Simulation summary

Formula; Symmetry; Case; experiment; Theory; Remark; Result
InN3Sc2; #71; -; -; r2SCAN meta-GGA; -; volume 11.9 Å³/atom
KEuPt2As2; P-3m1; -; -; PET-OMat-S (machine-learned potential); -; volume 25.0 Å³/atom
YBCO (YBa2Cu3O7); -; -4.5% biaxial strain in the (010) plane, other dimensions held; -; r2SCAN+rVV10; -; density of states within about 0.4 eV of the Fermi level 0.231 states/eV per atom
cubic O2Zr; #225; -; band gap 5.8 eV (cubic fluorite, indirect); GW (G₀W₀@PBE); -; theoretical band gap 4.72 eV
rutile MgF2; P42/mnm; -3% uniaxial strain along [100]; -; PBE+D3; -; "energy relative to the unstrained cell 2.411 meV/atom; uniaxial stress, positive in tension -2.038 GPa"
Ru2NiCu; Cm; -; -; DFT-LDA; -; mean distance from the Ru site to its 12 nearest neighbours 2.575 Å
Ba2O6RuTi; #123; -; -; DFT (PBE); -; energy of formation -2.42 eV/atom
Ga2S2Te; I4/mmm; -; -; DFT (PBEsol); -; energy of formation -0.13 eV/atom
HfS4Zr; -; two-dimensional crystal, ε_biax = +0.75% in plane; -; MACE-MPA-0+D3(BJ) (machine-learned potential); -; "energy relative to the unstrained cell 1.337 meV/atom; mean in-plane stress, positive in tension 0.734 N/m"
PbTe; Pm-3m; -; -; RPBE; -; density of states within about 0.4 eV of the Fermi level 0.549 states/eV per atom
GeSnO2; P4mm; on the lattice of CdSnO2; -; rev-vdW-DF2; -; "mean distance to the nearest neighbour 2.208 Å; mean distance from the Ge site to its 4 nearest neighbours 2.184 Å"
Al2CNZr4; #162; -; -; PET-OMat-S (machine-learned potential); -; energy of formation -0.93 eV/atom
Li5NbO5; C2/m; -; -; DFT (PBEsol); doubtful; mean electron mass 0.96 m_e
Al2BrN; #187; -; -; r2SCAN+rVV10; -; volume 19.8 Å³/atom
GeIn2O7Si; #8; biaxially strained by +1.5% in the (001) plane; -; DFT (PBE); -; volume 13.1 Å³/atom
GeO4Ti3; #44; -; -; DFT (PBEsol); -; density of states within about 0.2 eV of the Fermi level 0.443 states/eV per atom
SrZrO3; Imma; -; -; AM05; doubtful; hole mass (harmonic mean over directions) 2.148 m_e
GeZr; #225; -; -; DFT (PBEsol); -; "elastic constant C44 23.34 GPa; Poisson's ratio (Hill average) 0.318; longitudinal speed of sound in a polycrystal 5.210 km/s; transverse speed of sound in a polycrystal 2.694 km/s; elastic Debye temperature 332.0 K"
NbSe4W; -; two-dimensional crystal; -; MACE-MPA-0 (machine-learned potential); -; energy of formation -0.73 eV/atom
HfS4Ti; #164; [0001] axis strained uniaxially by -1.2%; -; PBE+D3(BJ); -; volume 19.6 Å³/atom
Ag3Cr2NiO6; #12; -; -; PBE+U; -; energy of formation -1.41 eV/atom
VWSSe3; P3m1; +3% biaxial strain in the (0001) plane; -; r2SCAN meta-GGA; -; "density of states within about 0.2 eV of the Fermi level 0.104 states/eV per atom; spin polarisation near the Fermi level -6.43 %; largest spin moment on one atom 1.144 μB"
CuNiSeTe; R3m; at 4 GPa; -; PET-MAD-S 1.6 (machine-learned potential); -; volume 17.2 Å³/atom
hcp Fe; #194; [11-20] axis strained uniaxially by -3%; -; PET-OMAD-S (machine-learned potential); -; lowest optical phonon at the zone centre (negative if imaginary) 243.8 cm⁻¹
B20 GeRu; -; -; -; PET-OMat-S (machine-learned potential); -; volume 14.6 Å³/atom
C2Ge5Si5Sn2; #160; [0001] axis strained uniaxially by -1%; -; DFT (PBE); -; "density of states within about 0.4 eV of the Fermi level 0.115 states/eV per atom; energy relative to the unstrained cell 1.125 meV/atom; uniaxial stress, positive in tension -1.706 GPa"
Mn2PtPd; Pmmm; -; -; SevenNet-0 (machine-learned potential); "not the ground state; without LO-TO splitting"; top optical phonon 216 cm-1
AlSe4V; #82; -; -; DFT-LDA; doubtful: it includes the strain energy of another functional's geometry; energy of formation -0.49 eV/atom
GaAs; P63/mmc; -; GaAs (F-43m): volume 22.59 Å³/atom (diffraction); GFN1-xTB (tight binding); -; volume 19.8 Å³/atom
LaPd2Sb2; #129; -; -; PW91; -; density of states within about 0.2 eV of the Fermi level 0.381 states/eV per atom
GeO4Si; #173; at 9 gigapascals; -; DFT (PBEsol); -; volume 14.2 Å³/atom
In3AlP2As2; Cm; -; -; DFT (PBEsol); -; "shortest distance from In to its first shell of neighbours 2.536 Å; longest distance from In to its first shell of neighbours 2.620 Å"